Computed values

cubic BeZn3S4 (P-43m) (uniaxial strain ε = -0.8% along [001]) was studied in r2SCAN, where its static dielectric constant equals 8.3.
Within r2SCAN, IrRhPt4Al6 (I4/mmm) is found to have a density of states within about 0.4 eV of the Fermi level of 0.288 states/eV per atom.
CdTe ([001]–[110] shear strain: +4.5%) was studied in optB88-vdW (remark: doubtful: the differences between the cells may be largely numerical noise or rounding; without LO-TO splitting), where its highest zone-center phonon equals 134 cm⁻¹. When unstrained CdTe (F-43m) is measured, the highest zone-centre phonon is 141 cm⁻¹ (Raman scattering).
tetragonal Ca4ZnIn (P4/mmm) was studied in r2SCAN, where its density equals 2.964 g/cm³, its mean distance to the nearest neighbour equals 3.238 Å, its lattice constant a equals 3.768 Å, its lattice constant c equals 13.44 Å and its mean distance from the Ca site to its first shell of neighbours equals 3.567 Å.
Within LDA, cubic MgPtIn (F-43m) is found to have a formation energy of -0.60 eV per atom.
tetragonal TiNbRu (I4mm) was studied in PET-MAD-S 1.6 (machine-learned potential), where its bulk modulus equals 166 GPa.
Within LDA, monoclinic Nb4C2SeSTe2 (Cm) ((100) biaxial strain, ε = +1.5%) is found to have a computed band gap of 0.00 eV.
Within MS1, tetragonal In2YSi2 (I4/mmm) is found to have a density of states within about 0.2 eV of the Fermi level of 0.519 states/eV per atom.
cubic TaNb (Fd-3m) was studied in TM, where its computed band gap equals 0.00 eV.
Within MS0, Hf2InC MAX phase (P63/mmc) (at 8 GPa) is found to have a density of states within about 0.2 eV of the Fermi level of 0.228 states/eV per atom.
Within HSE06+D3(BJ), monoclinic PtSeSO8 (Cm) is found to have a computed smallest direct gap of 3.698 eV.
Within HSE06+D3(BJ), trigonal TiSn3SSe7 (P3m1) is found to have a computed band gap of 0.60 eV.
Within LDA, TaP (I41md) is found to have a volume of 15.3 Å³ per atom.
Within r2SCAN+D3(BJ), trigonal Ca2In2S5 (P-3m1) ((0001) biaxial strain, ε = +1.6%) (remark: without LO-TO splitting) is found to have a highest zone-center phonon of 416 cm⁻¹.
TiAgZnIn (P4mm) was studied in HSE06, where its computed band gap equals 0.00 eV.
cubic Sc6Sn2C (Fm-3m) was studied in PBEsol, where its computed band gap equals 0.00 eV.
Within PET-OMat-S (machine-learned potential), rhombohedral Li4SrSb2 (R-3m) is found to have a lowest optical phonon at the zone centre (negative if imaginary) of 61.65 cm⁻¹.
trigonal RbAgTiF6 (P312) was studied in AM05 (remark: doubtful), where its electron effective mass equals 5.69 electron masses.
Within PET-OMat-S (machine-learned potential), orthorhombic PbSi4C (Imm2) is found to have a lowest optical phonon at the zone centre (negative if imaginary) of 79.40 cm⁻¹.
Within HSE06, orthorhombic Y2GaSi2 (Immm) is found to have an elastic Debye temperature of 404.7 K.
Within LDA, orthorhombic NbW3Si8 (Pmmm) is found to have a density of states within about 0.4 eV of the Fermi level of 0.223 states/eV per atom.
antiperovskite SnY3C was studied in PBEsol (remark: doubtful: two programs disagree under PBEsol), where its electron-phonon coupling constant λ equals 0.221.
C11b Ti2Pd (uniaxially strained by -2.25% along [100], zero transverse strain) was studied in PET-OMAD-S (machine-learned potential), where its lowest optical phonon at the zone centre (negative if imaginary) equals 165.2 cm⁻¹.
Within HSE06, rhombohedral BeZn4S4Te (R3m) (uniaxial strain ε = -2.4% along [11-20]) (remark: without LO-TO splitting) is found to have a highest zone-center phonon of 602 cm⁻¹.
Within HSEsol+SOC, hexagonal NbTiB4 (P6/mmm) (constrained to the ZrTiB4 lattice) is found to have a computed band gap of 0.00 eV.
tetragonal TiTaZn4 (P4/mmm) (constrained to the TiVZn4 lattice) was studied in r2SCAN, where its mean distance to the nearest neighbour equals 2.631 Å and its mean distance from the Ta site to its 12 nearest neighbours equals 2.770 Å.
tetragonal Sr2Cu2CdO2Se2 (I4/mmm) (constrained to the Sr2Cu2ZnO2Se2 lattice) was studied in r2SCAN, where its mean distance to the nearest neighbour equals 2.363 Å and its mean distance from the Cd site to its 4 nearest neighbours equals 2.025 Å.
Within r2SCAN, A15 V3Sb is found to have a volume of 14.7 Å³ per atom. In experiments on V3Sb (Pm-3n), the volume is 15.07 Å³/atom (diffraction).
Within r2SCAN+D3(BJ), orthorhombic ZnTiO3 (Cmc21) (uniaxially strained by +3% along [010], zero transverse strain) is found to have a mean electronic relative permittivity of 5.408 and a long-wavelength refractive index (mean over directions) of 2.325.
tetragonal AlMo4 (I4/m) was studied in mBEEF, where its volume equals 15.2 Å³ per atom.
Within r2SCAN-L, cubic LiCo2Ge (Fm-3m) is found to have a density of states within about 0.2 eV of the Fermi level of 0.484 states/eV per atom and a mean Fermi velocity of 4.406 10⁵ m/s.
trigonal ScInN2 (P3m1) (uniaxial strain ε = -1.5% along [1-100]) was studied in PBEsol, where its volume equals 14.6 Å³ per atom.